We ran PBEsol on TlCuO (Cmme) and found that its cell volume per atom is 19 Å3/atom.
When ZnSn₂GeO₄ (Cm) (biaxial ε_∥ = +1.2%, (100) plane) is calculated with PBE, the longest Zn–neighbour distance in the first coordination sphere is 2.069 Å and the strain perpendicular to the (100) plane is -0.115 %.
When B31 NiSi (uniaxial strain ∥ [001]: +1%) is calculated with PET-OMat-S (machine-learned potential) (remark: doubtful: it relaxed to a cell whose proportions differ from the given one's by over 8%), the E_strained − E_unstrained is 0.432 meV per atom and the uniaxial stress (+ tensile, − compressive) is 1.119 GPa.
We ran PBE on CoRuSi₂ (P4mm) and found that its volumetric mass density is 7.254 g/cm3, its average nearest-neighbour interatomic distance is 2.337 Å, its a-axis length is 3.079 Å, its length of lattice vector c is 5.218 Å and its average distance from the Ru site to its 6 nearest neighbors is 2.481 Å.
When RuNi₂Cu (P6̄m2) is calculated with r²SCAN (remark: doubtful: it includes the strain energy of another functional's geometry), the formation enthalpy is 0.1 eV per atom.
When ordered In₀.₂₅Al₀.₇₅P₀.₅Sb₀.₅ (R3m) is calculated with PBE, the conduction-band effective mass is 0.09 m₀.
Experiment gives unstrained LaAlO3 (perovskite, R-3c) a band gap of 5.6 eV. We ran r²SCAN0 on rhombohedral perovskite LaAlO₃ ((0001)-plane biaxial strain: +2%, cell clamped out of plane) and found that its theoretical bandgap energy is 6.8 eV.
Experimentally, Zr2Ni (I4/mcm) at ambient pressure has a volume of 18.47 Å³/atom (diffraction). We ran PBEsol on Zr₂Ni (I4/mcm) (at 2 GPa) and found that its cell volume per atom is 17 Å3/atom.
Experimentally, ZrN (Fm-3m) has a volume of 11.99 Å³/atom (diffraction). We ran PBE on rock-salt ZrN (Fm3̄m) and found that its cell volume per atom is 12 Å3/atom.
We ran BLYP on ordered W₀.₅Mo₀.₅S₃ (P4/mmm) and found that its near-Fermi-level density of states (DOS, window half-width ≈ 0.2 eV) is 0.647 states/eV per atom.
We ran PBEsol on a freestanding sheet of ordered TiS₁.₅Se₀.₅ (using the Hf₂S₃Se cell parameters) and found that its E_vac − E_CBM is 5.7 eV.
When InBi (F-43m) (+3% biaxial strain in the (110) plane) is calculated with LAK (remark: doubtful), the near-Fermi-level density of states (DOS, window half-width ≈ 0.2 eV) is 0.062 states/eV per atom.
In experiments on GaP (F-43m), the volume is 20.24 Å³/atom (diffraction). We ran PET-OMAD-S (machine-learned potential) on zinc-blende GaP (F4̄3m) and found that its cell volume per atom is 20 Å3/atom.
We ran PBEsol on ordered Ge₀.₂₅Si₀.₇₅ (Pmn2₁) (biaxial ε_∥ = -0.75%, (001) plane) (remark: doubtful: the k-points may have missed a band edge, or a crossing of bands) and found that its theoretical bandgap energy is 0.4 eV.
As measured, unstrained MnZn3 (Pm-3m) has a volume of 14.38 Å³/atom (diffraction). When MnZn₃ (P6₃/mmc) (uniaxial strain ∥ [11̄00]: +2%) is calculated with CHGNet 0.3.0 (machine-learned potential), the cell volume per atom is 14 Å3/atom.
We ran PBE on Hf3ZrNb2N6 (P3m1) (+2.4% biaxial strain in the (0001) plane) (remark: doubtful) and found that its E_strained − E_unstrained is 15.99 meV per atom.